{"formula": "CrO", "sg": "P42/mmc", "xc": "DFT-PBEsol", "calculated band gap [eV]": 0.33}
{"formula": "NbO10SbTa2", "sg": "Pm", "case": "+4.5% (010) biaxial strain", "xc": "DFT-PBEsol", "strain energy [meV/atom]": 31.63, "mean in-plane normal stress in the tension-positive convention [GPa]": 6.865}
{"formula": "AgGaSc", "sg": "P-62m", "xc": "DFT-PBEsol", "E_form [eV/atom]": -0.47}
{"formula": "CsRbWO4", "sg": "I-4", "case": "on the lattice of CsRbOsO4", "xc": "DFT (LDA)", "calculated band gap [eV]": 4.36}
{"formula": "Ba2CuPtSb2", "sg": "P-6m2", "case": "-1.5% (0001) biaxial strain", "xc": "DFT-r2SCAN", "lattice parameter a [Å]": 4.501, "unit cell dimension c [Å]": 9.935, "crystallographic density D_x [g/cm³]": 7.400, "mean nearest-neighbour distance [Å]": 2.924, "shortest Cu nearest-neighbour distance [Å]": 2.599, "longest Cu bond length in the first coordination shell [Å]": 2.599}
{"formula": "Cr8Mo", "sg": "I4/mmm", "xc": "DFT-PBEsol", "electronic density of states near the Fermi level (within about 0.2 eV) [states/eV per atom]": 0.686}
{"formula": "AsGaIn6P2Sb4", "sg": "Cm", "xc": "DFT-HSE06", "calculated E_g^dir [eV]": 0.222}
{"formula": "CuSn2", "sg": "Fm-3m", "xc": "rSCAN", "E_form [eV/atom]": 0.10}
{"formula": "AsPdRh", "sg": "P-62m", "xc": "DFT-HSE06", "calculated band gap [eV]": 0.00}
{"formula": "CoGa3Ni12", "sg": "P4/mmm", "xc": "MACE-MPA-0 (machine-learned potential)", "lowest optical phonon frequency at Γ (imaginary shown as negative) [cm⁻¹]": 76.64}
{"formula": "Co7Ti", "sg": "Fm-3m", "xc": "DFT-PBEsol", "remark": "without LO-TO splitting", "highest-frequency Γ mode without LO–TO splitting [cm⁻¹]": 298}
{"formula": "AlBrS", "sg": "P21/m", "xc": "HSE06+D3(BJ)", "mean atomic volume [Å³/atom]": 25.4}
{"formula": "BrF3K4", "sg": "Pmmm", "xc": "DFT-HSE06", "crystallographic density D_x [g/cm³]": 2.496, "mean nearest-neighbour distance [Å]": 2.753, "lattice parameter a [Å]": 3.981, "unit-cell parameter b [Å]": 5.975, "unit cell dimension c [Å]": 8.204, "mean first-shell distance ⟨R⟩ for the K site [Å]": 2.831}
{"formula": "MoS6SrW", "sg": "C2/c", "xc": "TASK", "electron band mass [m₀]": 0.60}
{"formula": "Ni3Sb4", "sg": "C2/m", "xc": "DFT-r2SCAN", "lattice parameter a [Å]": 12.31, "unit-cell parameter b [Å]": 4.011, "unit cell dimension c [Å]": 5.476, "crystallographic density D_x [g/cm³]": 8.437, "mean nearest-neighbour distance [Å]": 2.590, "interaxial angle β in the conventional cell [°]": 105.2}
{"formula": "ZrPtSe4", "sg": "P2/m", "xc": "LDA (VWN)", "remark": "doubtful: the gap is so narrow that the bands may be crossed or inverted", "calculated band gap [eV]": 0.02}
{"formula": "Fe2MnSi3", "sg": "Cmmm", "xc": "DFT-r2SCAN", "electronic density of states near the Fermi level (within about 0.2 eV) [states/eV per atom]": 0.433, "spin polarization around the Fermi energy [%]": -44.18, "G_H [GPa]": 105.5, "Young's modulus (Voigt–Reuss–Hill average) [GPa]": 262.0, "largest on-site spin moment [Bohr magnetons]": 2.028, "Poisson's ratio (Voigt–Reuss–Hill average)": 0.241}
{"formula": "LaLu2O6Y", "sg": "P4/mmm", "xc": "SCAN", "electron band mass [m₀]": 0.71}
{"formula": "AuLi2Sb", "sg": "F-43m", "xc": "DFT-PBEsol", "lattice parameter a [Å]": 6.508, "crystallographic density D_x [g/cm³]": 8.015, "mean nearest-neighbour distance [Å]": 2.818, "shortest Au nearest-neighbour distance [Å]": 2.818, "longest Au bond length in the first coordination shell [Å]": 2.818, "experiment": "a = 6.442 Å (fcc, 16 atoms per cell, X-ray diffraction)"}
{"formula": "Au6ScZn", "sg": "C2/m", "case": "C2/m-ordered", "xc": "DFT-PBEsol", "mean atomic volume [Å³/atom]": 17.0}
{"formula": "Nb2O6Sr", "sg": "Pbcn", "xc": "DFT-r2SCAN", "mean atomic volume [Å³/atom]": 13.5, "experiment": "Nb2O6Sr (P21/c): volume = 13.18 Å³/atom (diffraction)"}
{"formula": "As2La2Pd", "sg": "P63/mmc", "case": "+1% (0001) biaxial strain", "xc": "optB88-vdW", "electronic density of states near the Fermi level (within about 0.2 eV) [states/eV per atom]": 0.184}
{"formula": "CO2-III", "sg": "Cmce", "case": "at 6 GPa", "xc": "r2SCAN+D3(BJ)", "lowest optical phonon frequency at Γ (imaginary shown as negative) [cm⁻¹]": 106.0}
{"formula": "Hf3NiPtZr3", "sg": "R3", "xc": "DFT-PBEsol", "C33 [GPa]": 149.2, "C44 [GPa]": 46.10, "Poisson's ratio (Voigt–Reuss–Hill average)": 0.419, "isotropic aggregate V_P [km/s]": 3.775, "S-wave velocity of the polycrystalline material [km/s]": 1.406, "θ_D from the mean sound velocity [K]": 178.2}